Computed values

Formula	Space group	Case	Functional	Remark	Result	experiment
Zr2TiGeO8	P2	Si substituting for Ge, 1 in 4	RS-DDH	-	calculated widest gap near the Fermi level 5.055 eV; calculated gap between filled and empty levels 5.055 eV	-
double perovskite Sr2AlTaO6	Fm-3m	In substituting for Sr, 12.5% In	r²SCAN+rVV10	-	calculated widest gap near the Fermi level 2.114 eV; calculated gap between filled and empty levels 0.469 eV	-
RbInW2O8	P-3m1	-	PBEsol0	-	calculated widest gap near the Fermi level 7.186 eV; calculated gap between filled and empty levels 7.186 eV	-
Ir1 P1 Te1	Pbca	N-for-P substitution (N_P), 1 in every 8 substituted	LDA	-	calculated widest gap near the Fermi level 0.491 eV; calculated gap between filled and empty levels 0.491 eV	-
Al3 As1 Ga1 P3	Amm2	-	DSH	-	calculated widest gap near the Fermi level 2.086 eV; calculated gap between filled and empty levels 2.086 eV	-
Ga2 In2 S3 Se1	R3m	neutral S antisite on the In site (S_In) (site 2 of 2), 32-site supercell	r²SCAN50	doubtful	calculated widest gap near the Fermi level 3.383 eV	-
Ge1 S2 Se6 Sn3	P3m1	neutral S antisite on the Se site (S_Se) (site 2 of 6), 36-site supercell	HSE06+D3(BJ)	-	calculated widest gap near the Fermi level 0.687 eV; calculated gap between filled and empty levels 0.687 eV	-
monoclinic ZrO2	P2_1/c	Ce-for-Zr substitution (Ce_Zr), 1 in every 8 substituted	PBEsol	-	calculated widest gap near the Fermi level 2.111 eV; calculated gap between filled and empty levels 2.111 eV	undoped ZrO2 (P21/c): band gap = 5.5 eV
Ge1 N4 Si1 Zr1	I2_12_12_1	Bi-for-Ge substitution (Bi_Ge), 1 in every 4 substituted	HSE06	doubtful	calculated widest gap near the Fermi level 0.890 eV; net spin moment of the cell 0.000 μB; largest spin moment on one atom 0.000 μB	-
chalcopyrite ZnSiP2	I-42d	-	HISS	-	calculated widest gap near the Fermi level 2.282 eV; calculated gap between filled and empty levels 2.282 eV	band gap = 2.14 eV (124 K, pseudodirect or indirect, weak, E perpendicular to c, possibly defect-related, absorption)
Tl3CO3F	P63/m	Si substituting for C, 1 in 4	PBEsol	-	calculated widest gap near the Fermi level 2.332 eV; calculated gap between filled and empty levels 2.332 eV	-
ilmenite-type ZnSiO3	R-3	As substituting for Si, 1 in 8	optPBE-vdW	-	calculated widest gap near the Fermi level 1.989 eV; calculated gap between filled and empty levels 0.000 eV	-